First-principles data

HSE06+D3(BJ) predicts that ErSeI (space group Pmmn) (+0.5% biaxial strain in the (001) plane) (remark: not the ground state) has a largest local magnetic moment (spin contribution) of 2.999 μB.
r²SCAN predicts that tetragonal Pt<sub>3</sub>Ni (space group No. 123) (+0.8% axial strain in the [001] direction) has an atomic volume of 14.3 Å³/atom.
rVV10 predicts that C6N4 (space group P-43m) has a theoretical minimum direct energy gap of 4.090 eV.
PET-MAD-S 1.6 (machine-learned potential) predicts that rhombohedral BaPbSeTe (space group No. 160) has a compression modulus of 38 GPa.
Experiment gives NiTiO3 (R-3) a volume of 10.11 Å³/atom (diffraction). PET-OMat-S (machine-learned potential) gives rhombohedral NiTiO<sub>3</sub> (space group No. 155) (R32 ordering, 75% unlike pairs) an atomic volume of 10.4 Å³/atom.
r²SCAN predicts that monoclinic Y<sub>5</sub>Mo<sub>2</sub>O<sub>12</sub> (space group No. 12) has a total magnetic moment per atom of 0.05 μB per atom.
GGA-PBEsol gives orthorhombic Ti<sub>2</sub>Fe<sub>7</sub> (space group No. 69) a DOS near E<sub>F</sub> (about ±0.2 eV) of 1.172 states/eV per atom, a spin polarization around the Fermi energy of 3.70 %, an isotropic shear modulus μ (Hill approximation) of 61.83 GPa, a VRH Young's modulus of 165.4 GPa, a largest local magnetic moment (spin contribution) of 1.848 μB and a ν (Hill average) of 0.337.
r2SCAN+rVV10 gives SSe2Sn2TeZn2 (space group P3m1, trigonal) (at p = 2 GPa) a dilatation ΔV/V of -5.958 %.
In experiments on Ta2O5 (phase not stated), the band gap is 4.0 eV (n-type). HSE predicts that Ta2O5 (space group Pmmn) (+1% uniaxial strain along [100], other dimensions held) has a theoretical energy gap of 3.53 eV.
r²SCAN predicts that orthorhombic Li<sub>9</sub>BiSb<sub>2</sub> (space group No. 71) ((001) plane strained biaxially by -0.75%) has a theoretical energy gap of 0.93 eV.
HSE gives SrCaIrPtSn4 (space group Amm2) (+1% biaxial strain in the (001) plane) a theoretical energy gap of 0.00 eV.
GGA-PBEsol gives tetragonal Co<sub>4</sub>PtPd<sub>4</sub> (space group No. 139) (using the Co<sub>4</sub>PtNi<sub>4</sub> cell parameters) a total magnetic moment per atom of 0.88 μB per atom.
HSE predicts that orthorhombic SrCaSiO<sub>4</sub> (space group No. 63) has a theoretical minimum direct energy gap of 5.957 eV.
r²SCAN predicts that Ni3Co7 (space group C2/m) has a mass density of 9.164 g/cm^3, an average nearest-neighbor distance of 2.458 angstrom, a lattice parameter along the a axis of 12.60 angstrom, a b of 3.493 angstrom, a c-axis lattice parameter of 4.943 angstrom and a cell angle beta (conventional cell) of 101.2 deg.
r²SCAN predicts that Mg5BeNiS8 (space group Immm) (remark: doubtful) has an electron effective mass m* of 0.51 mₑ.
r2SCAN+D3(BJ) predicts that Ta2NbS6 (space group P-31m) has a DOS near E<sub>F</sub> (about ±0.2 eV) of 0.534 states/eV per atom.
HSE predicts that tetragonal SrCuF<sub>4</sub> (space group No. 88) has a theoretical energy gap of 5.22 eV.
GFN1-xTB (tight binding) predicts that monoclinic GaAl<sub>3</sub>As<sub>2</sub>P<sub>2</sub> (space group No. 6) (-3% axial strain in the [010] direction) has an atomic volume of 21.5 Å³/atom.
PET-OMAD-S+D3(BJ) (machine-learned potential) gives rhombohedral CdHg<sub>3</sub>S<sub>4</sub> (space group No. 160) (+0.8% axial strain in the [1-100] direction) a strain energy per atom of 0.211 meV atom⁻¹ and a uniaxial stress (+ tensile, − compressive) of 0.330 GPa.
GGA-PBEsol gives orthorhombic Hf<sub>2</sub>CoAl<sub>3</sub> (space group No. 65) (using the Ti<sub>2</sub>CoAl<sub>3</sub> cell parameters) an average nearest-neighbor distance of 2.629 angstrom and a mean distance d<sub>avg</sub> of the 12 nearest atoms from the Hf site of 2.761 angstrom.
rev-vdW-DF2 gives trigonal ScGe<sub>2</sub>SbTe<sub>5</sub> (space group No. 156) an electron effective mass m* of 0.38 mₑ.
PET-OMAD-S (machine-learned potential) gives orthorhombic RhAuCu<sub>4</sub> (space group No. 47) (+3% biaxial (001) strain at constant perpendicular cell length) a strain energy per atom of 24.06 meV atom⁻¹ and an average in-plane stress (tensile positive) of 9.218 GPa.
vdW-DF-cx gives VW7 (space group P4/mmm) a DOS near E<sub>F</sub> (about ±0.2 eV) of 0.390 states/eV per atom.
SCAN+rVV10 predicts that monoclinic GaAsAl<sub>4</sub>N<sub>2</sub>P<sub>4</sub> (space group No. 8) has an electron effective mass m* of 0.42 mₑ.